Simulation summary

Neutral As_Al (site 4 of 6) in ordered In0.25Al0.75P0.625As0.375 (P3m1) (64-atom simulation cell) was studied in r²SCAN, where its calculated maximum gap around the Fermi energy equals 0.372 eV and its calculated energy separation between the highest filled and lowest empty states equals 0.372 eV.

Within vdW-DF2, LiNaTe2Zn (P3m1) is found to have a calculated maximum gap around the Fermi energy of 0.756 eV and a calculated energy separation between the highest filled and lowest empty states of 0.756 eV.

Bi_Ti in Ruddlesden–Popper O7Sr3Ti2 (1 out of 8) was studied in ωB97X, where its calculated maximum gap around the Fermi energy equals 2.242 eV and its calculated energy separation between the highest filled and lowest empty states equals 0.000 eV. Measurements on undoped O7Sr3Ti2 (I4/mmm) find a band gap of 3.44 eV (powder, 295 K, diffuse reflectance).

Neutral V_Al (site 1 of 2) in Al2As7GaIn4 (P1) (28-atom simulation cell) was studied in r²SCAN, where its calculated maximum gap around the Fermi energy equals 0.598 eV and its calculated energy separation between the highest filled and lowest empty states equals 0.000 eV.

Ag2AsO6V (P-1) was studied in LDA, where its calculated maximum gap around the Fermi energy equals 1.224 eV and its calculated energy separation between the highest filled and lowest empty states equals 1.224 eV.

Within r²SCAN, melilite-type Ge2MnOS6Sr2 (remark: not the ground state) is found to have a calculated maximum gap around the Fermi energy of 1.980 eV and a calculated energy separation between the highest filled and lowest empty states of 1.980 eV. In the lab, it shows a band gap of 3.2 eV (powder, diffuse reflectance).

chalcopyrite MgSiP2 (I-42d) was studied in HSE, where its calculated maximum gap around the Fermi energy equals 2.012 eV and its calculated energy separation between the highest filled and lowest empty states equals 2.012 eV. Experimentally, it has a band gap of 2.34 eV (chalcopyrite, UV-vis-NIR transmittance).

Within HSE, Ag_Mg (site 1 of 2) in ordered Mg0.5Cd0.5Te (R3m) (1 out of 8) is found to have a calculated maximum gap around the Fermi energy of 1.958 eV and a calculated energy separation between the highest filled and lowest empty states of 0.000 eV.

Within HISS, Hg3ZnSe4 (I-42m) is found to have a calculated maximum gap around the Fermi energy of 0.699 eV and a calculated energy separation between the highest filled and lowest empty states of 0.699 eV.

Within rev-vdW-DF2, ordered GeS0.4Se0.4Te0.2 (Cm) is found to have a calculated maximum gap around the Fermi energy of 0.263 eV and a calculated energy separation between the highest filled and lowest empty states of 0.263 eV.

Se substituting for Te (4-fold site) in AuInTe2 (P21) (1 in 16) was studied in HSE, where its calculated maximum gap around the Fermi energy equals 0.721 eV and its calculated energy separation between the highest filled and lowest empty states equals 0.721 eV.

La2CdZnAs2O2 (P-4m2) was studied in HSE, where its calculated maximum gap around the Fermi energy equals 1.653 eV and its calculated energy separation between the highest filled and lowest empty states equals 1.653 eV.

Within HSE, Ga_Zn in Cd2SSe2Zn (Cmc2_1) (1 out of 6) is found to have a calculated maximum gap around the Fermi energy of 1.781 eV and a calculated energy separation between the highest filled and lowest empty states of 0.000 eV.

Within HSE, Mg_Sn in pyrite-type O2Sn (Pa-3) (1 out of 16) is found to have a calculated maximum gap around the Fermi energy of 1.789 eV, a calculated energy separation between the highest filled and lowest empty states of 0.336 eV, a net μ_spin per cell of 2 Bohr magnetons and a highest spin moment of any atom of 0.248 Bohr magnetons. When undoped O2Sn (rutile, P42/mnm) is measured, the band gap is 3.8 eV (powder, UV-vis-NIR diffuse reflectance).

Within LDA (VWN), Re_W in ReO3-type O3W (doped with 25% rhenium) is found to have a calculated maximum gap around the Fermi energy of 0.335 eV and a calculated energy separation between the highest filled and lowest empty states of 0.000 eV. In experiments on undoped O3W (P21/c), the band gap is 2.72 eV.

Si substituting for Ge in K2Cu2GeS4 (P2/c) (1 in 4) was studied in HSE, where its calculated maximum gap around the Fermi energy equals 2.728 eV and its calculated energy separation between the highest filled and lowest empty states equals 2.728 eV. As measured, undoped K2Cu2GeS4 (monoclinic) has a band gap of 2.3 eV (single crystal).

Within HSE, ordered In0.25Al0.0625Ga0.6875As0.75Sb0.25 (P3m1) is found to have a calculated maximum gap around the Fermi energy of 0.226 eV and a calculated energy separation between the highest filled and lowest empty states of 0.226 eV.

Within HISS, Cd_Gd in M-type GdO4Ta (1 out of 4) is found to have a calculated maximum gap around the Fermi energy of 5.157 eV, a calculated energy separation between the highest filled and lowest empty states of 0.647 eV, a net μ_spin per cell of 20 Bohr magnetons and a highest spin moment of any atom of 6.933 Bohr magnetons.

Within HSE, Zn_Al in Al2As2Sr (R-3m) (1 out of 14) is found to have a calculated maximum gap around the Fermi energy of 0.384 eV and a calculated energy separation between the highest filled and lowest empty states of 0.000 eV.

Within AK13, Mg2ZnS3 (Cc) is found to have a calculated maximum gap around the Fermi energy of 4.999 eV and a calculated energy separation between the highest filled and lowest empty states of 4.999 eV.

Within r²SCAN, ordered Ga0.4Al0.6N (C2/m) is found to have a calculated maximum gap around the Fermi energy of 3.137 eV and a calculated energy separation between the highest filled and lowest empty states of 3.137 eV. Measurements on Ga0.4Al0.6N (alloy, P63mc) find a band gap of 5.0 eV (film, 10 K, band-edge photoluminescence peak).

Within GGA-PBEsol, Ge_Si in andalusite (Al2O5Si) (1 out of 4) is found to have a calculated maximum gap around the Fermi energy of 4.492 eV and a calculated energy separation between the highest filled and lowest empty states of 4.492 eV. In the lab, undoped Al2O5Si (andalusite, Pnnm) shows a band gap of 9.2 eV (300 K, normal-incidence specular reflectance).

O substituting for F (site 4 of 6) in InCrBF6 (P1) (16.7% O) was studied in HSE, where its calculated maximum gap around the Fermi energy equals 2.222 eV, its calculated energy separation between the highest filled and lowest empty states equals 2.222 eV, its net μ_spin per cell equals 3 Bohr magnetons and its highest spin moment of any atom equals 3.124 Bohr magnetons.

Neutral V_Ga (site 1 of 4) in ordered Ga0.5Al0.5Se0.875S0.125 (P3m1) (48-atom simulation cell) was studied in HSE06+D3(BJ), where its calculated maximum gap around the Fermi energy equals 1.005 eV and its calculated energy separation between the highest filled and lowest empty states equals 0.000 eV.

Ga3AlP4 (I212121) was studied in r2SCAN+D3(BJ), where its calculated maximum gap around the Fermi energy equals 1.891 eV and its calculated energy separation between the highest filled and lowest empty states equals 1.891 eV.

Within SCAN0, ordered In0.125Ga0.875As0.125P0.875 (Pmm2) (dopants on nearby sites) is found to have a calculated maximum gap around the Fermi energy of 2.829 eV and a calculated energy separation between the highest filled and lowest empty states of 2.829 eV.

Neutral O_i in HfO8SnZn4 (P2/m) (28-atom simulation cell) was studied in GGA-PBEsol, where its calculated maximum gap around the Fermi energy equals 1.399 eV and its calculated energy separation between the highest filled and lowest empty states equals 1.399 eV.

Ir_Nb in La3NbO7 (Cmcm) (1 out of 4) was studied in r2SCAN+D3(BJ), where its calculated maximum gap around the Fermi energy equals 1.624 eV and its calculated energy separation between the highest filled and lowest empty states equals 0.162 eV. Experimentally, undoped La3NbO7 (phase not stated) has a band gap of 3.9 eV (powder).

Within HSE, a neutral S-on-Se antisite (site 1 of 2) in Cd4SSe3 (Amm2) (32-atom cell) is found to have a calculated maximum gap around the Fermi energy of 1.567 eV and a calculated energy separation between the highest filled and lowest empty states of 1.567 eV.

Within HSE, Cl3CrRb (C2/c) (remark: not the ground state) is found to have a calculated maximum gap around the Fermi energy of 3.312 eV, a calculated energy separation between the highest filled and lowest empty states of 3.312 eV and a highest spin moment of any atom of 3.603 Bohr magnetons.

Within LDA, Sb_Ge (site 1 of 2) in CdGe2O7Sn (Imma) (1 out of 8) is found to have a calculated maximum gap around the Fermi energy of 0.628 eV and a calculated energy separation between the highest filled and lowest empty states of 0.000 eV.

La_Hf in GeHf2O8Ti (P2/m) (1 out of 4) was studied in DD-RSH-CAM, where its calculated maximum gap around the Fermi energy equals 5.378 eV, its calculated energy separation between the highest filled and lowest empty states equals 5.378 eV, its net μ_spin per cell equals 1 Bohr magnetons and its highest spin moment of any atom equals 0.912 Bohr magnetons.